PbSc2B2S7 [R32]
functional: PBEsol
calculated minimum direct band gap: 2.171 eV

niobium disulphide, isolated sheet
functional: PET-OMat-S (machine-learned potential)
mean 2D Young's modulus: 71.76 N/m

MgZr2O5 [Cmcm], -1.5% biaxial strain in the (001) plane
functional: PBE
effective mass of electrons: 1.31 m0

zinc-blende indium(III) phosphide [F-43m]
functional: Vashishta (force field)
V/N: 25 Å³ per atom
experiment: volume 25.41 Å³/atom (diffraction)

FeS [I-4m2]
functional: LDA
net spin moment: 0.0 Bohr magnetons per atom

ScOs2 [P63/mmc], +0.5% uniaxial strain along [1-100]
functional: r2SCAN
remark: doubtful: the k-mesh, or the interpolation on it, may be too coarse
a-axis lattice constant: 5.184 Å
lattice parameter c: 8.572 Å
experiment: unstrained ScOs2 (hexagonal Laves C14, MgZn2-type, P63/mmc): a = 5.179, c = 8.484 Å (300 K, powder XRD)

gallium(III) phosphide [R-3m]
functional: GW (G0W0@PBE)
calculated minimum direct band gap: 1.761 eV
experiment: GaP (F-43m): smallest direct gap 2.9 eV (extrapolated to 0 K, photoconductivity)

TiNbN2 [Pmm2]
functional: LDA
density of states N(E) averaged over approximately EF ± 0.2 eV: 0.617 states/eV per atom
average vF: 2.796 10⁵ m/s